Simulation summary

HSE06 hybrid DFT predicts that SrLaIrO6 (P-31c) has a theoretical band-gap energy of 0.8 eV.
r²SCAN+U+rVV10 predicts that Co(CO3)(O2) (P1) has a theoretical band-gap energy of 1.7 eV.
GW (G0W0@r²SCAN) gives SrYCuTe2S (Cmcm) a theoretical band-gap energy of 1.6 eV.
GW (G0W0@HSE06) predicts that Cu2HgSiTe3S (Cm) has a theoretical band-gap energy of 1.0 eV.
GW (G0W0@r²SCAN) gives full-Heusler Fe2TaAl (Fm-3m) a theoretical band-gap energy of 0.6 eV.
GW (G0W0@r²SCAN) predicts that La5InS8 (lanthanum indium sulfide) (I-4) has a theoretical band-gap energy of 1.8 eV.
Experimentally, K2Ti6O13 (C2/m) has a band gap of 3.5 eV (powder). G0W0@HSE06 gives jeppeite (K2Ti6O13) (on the r2SCAN structure) a theoretical band-gap energy of 5.0 eV.
G0W0@r²SCAN predicts that GaMo4S8 (F-43m) (on the r2SCAN structure) has a theoretical band-gap energy of 0.5 eV.
As measured, ZrNiSn (F-43m) has a band gap of 0.45 eV (half-Heusler, single crystal, optical reflectivity with Kramers-Kronig analysis). G0W0@r²SCAN, plus r²SCAN's shift by spin-orbit coupling predicts that half-Heusler ZrNiSn (on the r2SCAN structure) has a theoretical band-gap energy of 0.7 eV.
GW (G0W0@r²SCAN) gives ordered Ba0.5Sr0.5CuSF (P4mm) a theoretical band-gap energy of 3.2 eV.
HSE06 hybrid DFT gives Rb3PaPu2S6 (rubidium protactinium plutonium sulfide) (C2/m) a theoretical band-gap energy of 0.4 eV.
In the lab, ThOS (P4/nmm) shows a band gap of 2.22 eV (single crystal, single-crystal optical absorption). HLE17 predicts that ThOS (P4/nmm) (on the r2SCAN structure) has a theoretical band-gap energy of 1.7 eV.
GW (G0W0@HSE06) gives AgAuS2 (silver gold sulfide) (C2/m) a theoretical band-gap energy of 0.4 eV.
HSE06 hybrid DFT predicts that Sr3NiRh2O9 (P-3m1) has a theoretical band-gap energy of 0.6 eV.
HSE06 hybrid DFT gives Rb4NaCe3Se8 (rubidium sodium cerium selenide) (R-3m) a theoretical band-gap energy of 1.5 eV.
GW (G0W0@HSE06) predicts that CuInTeS (I212121) has a theoretical band-gap energy of 1.1 eV.